First-principles data

| formula | space group | case | observed | functional | remark | result |
|---|---|---|---|---|---|---|
| Fe<sub>3</sub>Cu<sub>3</sub>Sb<sub>2</sub>As | P-6, hexagonal | - | - | PBEsol+SOC | not the ground state | magnetic moment 0.88 μB per atom |
| barium copper selenide (Ba<sub>2</sub>Cu<sub>3</sub>Se<sub>5</sub>) | Cmmm, orthorhombic | - | - | r2SCAN meta-GGA | - | density of states within about 0.2 eV of the Fermi level 0.324 states/eV per atom |
| ScSBr | C2/m, monoclinic | - | - | HSE06+D3(BJ) | without LO-TO splitting | highest zone-center phonon 352 cm⁻¹ |
| Cu-Al compound CuAl<sub>5</sub> | P-3m1, trigonal | keeping the AgAl<sub>5</sub> lattice | - | r2SCAN+SOC | - | calculated band gap 0.00 eV |
| α-KrF<sub>2</sub> | - | - | - | DFT-LDA | - | lowest optical phonon at the zone centre (negative if imaginary) 151.9 cm⁻¹ |
| scandium titanium nitride (Sc<sub>2</sub>Ti<sub>3</sub>N<sub>4</sub>) | P-3m1, trigonal | - | - | HSEsol+SOC | - | calculated band gap 0.00 eV |
| HgCd<sub>2</sub>S<sub>2</sub>Se | R3m, rhombohedral | - | - | HISS+SOC | - | elastic constant C13 43.57 GPa; elastic constant C33 98.91 GPa; elastic constant C44 16.40 GPa; Poisson's ratio (Hill average) 0.360; longitudinal speed of sound in a polycrystal 3.808 km/s; transverse speed of sound in a polycrystal 1.782 km/s |
| Au-Ga compound AuGa | Pnma, orthorhombic | - | a = 6.267, b = 3.421, c = 6.397 Å (diffraction, on the paper's own axes) | r2SCAN meta-GGA | - | density 12.48 g/cm³; mean distance to the nearest neighbour 2.601 Å; lattice constant a 6.087 Å; lattice constant b 3.663 Å; lattice constant c 6.364 Å; mean distance from the Ga site to its 8 nearest neighbours 2.754 Å |
| magnesium cadmium telluride (MgCd<sub>3</sub>Te<sub>4</sub>) | Pmm2, orthorhombic | - | - | r2SCAN meta-GGA | without LO-TO splitting | highest zone-center phonon 252 cm⁻¹ |
| titanium germanide (TiGe<sub>2</sub>) | Fddd, orthorhombic | keeping the TiSi<sub>2</sub> lattice | unstrained TiGe2 (Fddd): band gap 0 eV (metallic, no gap) | HSE06 hybrid DFT | - | calculated band gap 0.00 eV |
| hafnium aluminum carbide (HfAlC<sub>2</sub>) | P4/mmm, tetragonal | - | - | WC | - | volume 11.4 Å³ per atom |
| calcium mercury oxide (CaHgO<sub>2</sub>) | R-3m, rhombohedral | +4.5% strain along the [11-20] axis, no transverse cell relaxation | - | DD-r2SCANH | - | calculated smallest direct gap 5.337 eV |
| niobium palladium silicide (Nb<sub>2</sub>PdSi<sub>2</sub>) | Immm, orthorhombic | +1.5% [100] uniaxial strain | - | DFT (PBEsol) | without LO-TO splitting | highest zone-center phonon 488 cm⁻¹ |
| Li<sub>2</sub>CaSiSe<sub>4</sub> | I-4, tetragonal | - | - | DFT-LDA | doubtful | electron effective mass 0.64 electron masses |
| titanium platinum silicide (TiPtSi) | P6<sub>3</sub>mc, hexagonal | - | - | PET-MAD-S 1.6 (machine-learned potential) | - | formation energy -1.00 eV per atom |
| strontium copper zinc nitride (Sr<sub>2</sub>CuZnN) | P4/mmm, tetragonal | - | - | DFT (PBEsol) | - | resistivity times mean free path, ρλ (in the basal plane) 18.87 10⁻¹⁶ Ω m²; resistivity times mean free path, ρλ (along c) 7.828 10⁻¹⁶ Ω m²; Poisson's ratio (Hill average) 0.293; longitudinal speed of sound in a polycrystal 4.338 km/s; transverse speed of sound in a polycrystal 2.348 km/s; elastic Debye temperature 282.6 K |